Simulation summary

## tetragonal AuTiHf (P4/nmm)
MACE-MPA-0 (machine-learned potential) results
cell volume per atom: 18.8 Å³ per atom

## orthorhombic LaCaSi2 (Amm2)
r2SCAN results
cell volume per atom: 24.7 Å³ per atom

## tetragonal indium (I4/mmm)
OFR2 results
cell volume per atom: 25.6 Å³ per atom
experimental value: volume 26.02 Å³/atom (diffraction)

## tetragonal Fe2LaGe2 (I4/mmm), -0.8% strain applied along the [100] axis
PBEsol results
cell volume per atom: 16.6 Å³ per atom

## rhombohedral Al2GaB2Sb5 (R3m), -1.5% strain applied along the [0001] axis
PBEsol results
cell volume per atom: 24.1 Å³ per atom

## La2YGa (P4/mmm)
HSE06 results
cell volume per atom: 29.4 Å³ per atom

## tetragonal SnZrBa2O6 (P4/mmm)
AM05 results
cell volume per atom: 14.4 Å³ per atom

## CoPt2Ni (P2/m), +1.2% biaxial strain in the (001) plane
LDA results
cell volume per atom: 13.0 Å³ per atom